At the r2SCAN level, TiNbPdCu (P4mm) shows a states at the Fermi level of 0.63 per eV per atom.
According to r²SCAN+rVV10, C12H15ClFN (P21) has an electron effective mass of 3.60 m_e.
At the r²SCAN+U level, BaCo(PO4)2 (C2/m) shows a mean spins with what they induce (Co) of 1 μB.
According to r2SCAN, Y2Au4In3 (P-3m1) has a calculated band gap with spin-orbit coupling of 0.00 eV.
According to HSE06, BaPdF5 (C2/c) has a sizes of the largest moments within atomic spheres (Pd) of 0.56 μB.
According to r2SCAN, beta-MgSO4 has a volume of 11.7 Å³/atom. Experimentally, it has a volume of 11.35 Å³/atom (diffraction).
According to r2SCAN, Gd2US5 (Pnma) has a magnetisation of 0.13 T.
According to r²SCAN+U, Y3WO7 (Cmcm) has an electrons per atom (filled shells, Y 4d) of 1.1, a band centre from the valence band top (filled shells, Y 4d) of -4.15 eV, an electrons per atom (filled shells, W 5d) of 3.2, a band centre from the valence band top (filled shells, W 5d) of -5.11 eV, an electrons per atom (filled shells, O 2p) of 4.9 and a band centre from the valence band top (filled shells, O 2p) of -3.78 eV.
According to HSE06, K2NiVSe4 (Fddd) has a calculated band gap of 1.57 eV.
According to r2SCAN, HfNbRu2 (P4/mmm) has a plasma frequency of 4.37 eV, a rms Fermi velocity of 3.86 ×10⁵ m/s, a resistivity times mean free path of 11.3 ×10⁻¹⁶ Ω m², a lowest plasma frequency of 4.06 eV, a highest plasma frequency of 4.52 eV and a resistivity times mean free path along best axis of 11.0 ×10⁻¹⁶ Ω m².
According to r²SCAN+rVV10, RbCaLaCl6 (P-31c) has a quadrupole coupling size (Ca) of 0.149 MHz, a highest NQR line (Ca) of 0.032 MHz, a field gradient Vzz (La) of 3.01 ×10²¹ V/m², a field gradient's asymmetry (La) of 0.00, a quadrupole coupling size (La) of 15.0 MHz and a highest NQR line (La) of 3.21 MHz.
According to r2SCAN, Sr2Ni2ZrS5 (C2/m) has a states at the Fermi level per eV per atom of its element (Sr 4d) of 0.046, a states at the Fermi level per eV per atom of its element (Ni 3d) of 0.95, a states at the Fermi level per eV per atom of its element (Zr 4d) of 0.47 and a states at the Fermi level per eV per atom of its element (S 3p) of 0.17.
According to r2SCAN, Fe8Si (I4/mmm) has a colour CIELAB (L*) of 80, a colour CIELAB (a*) of 1, a colour CIELAB (b*) of 4 and a colour CIELAB (C*) of 4.
At the r2SCAN level, La4Pd3Zn (Pmm2) shows a field gradient Vzz (Zn) of 3.43 ×10²¹ V/m², a field gradient's asymmetry (Zn) of 0.04, a quadrupole coupling size (Zn) of 10.1 MHz and a highest NQR line (Zn) of 3.04 MHz.
At the HSE06 level, Ga4SnSb2Se (I-42m) shows a calculated band gap of 0.67 eV.
According to r2SCAN, BaLaAu (Cmcm) has a quadrupole coupling size (La) of 58.9 MHz and a highest NQR line (La) of 12.5 MHz.
At the r2SCAN level, Ca8IrSn2 (C2/m) shows a resistivity times mean free path along worst axis of 87.0 ×10⁻¹⁶ Ω m².
At the r²SCAN+rVV10 level, Sr3PbTe4 (P4/mmm) shows an energy above hull of 8 meV/atom, a cohesive energy of 4.01 eV/atom, a density of 5.60 g/cm³ and a formation energy with spin-orbit coupling of -1.614 eV/atom.
According to r2SCAN, Gd2AgSi3 (Imm2) has a mean Bader charge (Gd) of 1.53 e, a mean Bader charge (Ag) of -0.92 e and a mean Bader charge (Si) of -0.71 e.
At the r2SCAN level, LaNi2Al9 (P6/mmm) shows a resistivity times mean free path along worst axis of 14.8 ×10⁻¹⁶ Ω m².
According to r2SCAN, Ta5Mo4Au (P4/mmm) has a bulk modulus of 229 GPa.
According to r²SCAN+rVV10, BiGaAlSe4 (P4/nnc) has a mean Bader basin volume (Bi) of 29.4 Å³, a mean Bader basin volume (Ga) of 13.7 Å³, a mean Bader basin volume (Al) of 6.2 Å³ and a mean Bader basin volume (Se) of 34.3 Å³.
According to r2SCAN, Na2CaCdF6 (P21/c) has a distance to the next valence band of 0.00 eV.
At the r²SCAN+rVV10 level, C28H32MnN10O8 (P-1) shows a magnetic moment of 0.06 μB/atom.